First-principles data

ilmenite-type zinc metagermanate by HISS -> computed widest DOS gap near the Fermi level EF 5.572 eV, computed energy gap between occupied and unoccupied states 5.572 eV
chalcopyrite CuGaSe2 (I-42d) by HSE -> computed widest DOS gap near the Fermi level EF 1.365 eV, computed energy gap between occupied and unoccupied states 1.365 eV; vs lab value: band gap = 1.68 eV (chalcopyrite)
Ga₂AlN₃ (Pm), neutral Al-on-Ga antisite (Al_Ga) (site 3 of 4), supercell size: 24 atoms by EV93 -> computed widest DOS gap near the Fermi level EF 2.837 eV, computed energy gap between occupied and unoccupied states 2.837 eV; vs lab value: Ga2AlN3 (alloy, P63mc): band gap = 4.09 eV (film, photoluminescence peak)
GaSI (Pmn2₁), neutral vacant S site (Va_S), supercell size: 36 atoms by HSE06+D3(BJ) -> computed widest DOS gap near the Fermi level EF 0.827 eV, computed energy gap between occupied and unoccupied states 0.610 eV
tetragonal ordered Cd$_{0.25}$Hg$_{0.5}$Zn$_{0.25}$S (I-42m), substitutional B impurity at the Zn site, 1 in 4 by GGA-PBEsol -> computed widest DOS gap near the Fermi level EF 0.315 eV, computed energy gap between occupied and unoccupied states 0.000 eV
Ba₁₀Sr₅O₁₃Br₂ (P1), distant dopant pair by r²SCAN -> computed widest DOS gap near the Fermi level EF 2.671 eV, computed energy gap between occupied and unoccupied states 0.000 eV
ordered Cd₀.₇₅Zn₀.₂₅S (Cc), neutral vacant S site (Va_S) (site 4 of 4), supercell size: 32 atoms by GGA-PBEsol -> computed widest DOS gap near the Fermi level EF 1.687 eV, computed energy gap between occupied and unoccupied states 1.687 eV
Sr₂CaSbBr₃ (P4/mmm), neutral vacant Ca site (Va_Ca), supercell size: 28 atoms by HSE (remark: doubtful: the moment doesn't fit the electron count, so bands are partly filled on this k-mesh) -> computed widest DOS gap near the Fermi level EF 2.012 eV, computed energy gap between occupied and unoccupied states 0.000 eV, net magnetic moment of the simulation cell (spin only) 1.5 μ_B, highest spin moment of any atom 0.337 μ_B
CdGa4O7 (C2/c) by DD-RSH-CAM -> computed widest DOS gap near the Fermi level EF 5.751 eV, computed energy gap between occupied and unoccupied states 5.751 eV
Ag3TeSe3Br (R3m), Bi substituting for Se, 1 in 12 by SCAN+rVV10 -> computed widest DOS gap near the Fermi level EF 0.462 eV, computed energy gap between occupied and unoccupied states 0.462 eV
HfSn₄Se₁₀ (P3̄m1), S atom occupying a Se lattice site (S_Se) (site 2 of 5), x_S = 10% by HSE06+D3 -> computed widest DOS gap near the Fermi level EF 1.386 eV, computed energy gap between occupied and unoccupied states 1.386 eV
Sc₃InAl₂N₆ (Pmmm) by mBEEF -> computed widest DOS gap near the Fermi level EF 1.334 eV, computed energy gap between occupied and unoccupied states 1.334 eV